Calculations on In5NP2As2 (R3m, no. 160) (external pressure of 4 GPa) with HSEsol yield a computed band gap Eg of 0.00 eV.

With RS-DDH, we obtain for BaZrO3 (P63/mmc) a computed smallest direct gap of 5.300 eV. Measurements on BaZrO3 (cubic perovskite, Pm-3m) find a smallest direct gap of 4.86 eV (UV-visible transmittance).

Calculations on ScBiS2 (C2/c) with rMS-RPBEl (remark: doubtful: it includes the strain energy of another functional's geometry) yield a formation energy of -1.18 eV atom⁻¹.

Calculations on BTeF (Amm2, no. 38) with PBEsol+D3(BJ) (remark: doubtful: it relaxed to a cell whose proportions differ from the given one's by over 8%; without LO-TO splitting) yield an ω_max(Γ) of 1281 1/cm.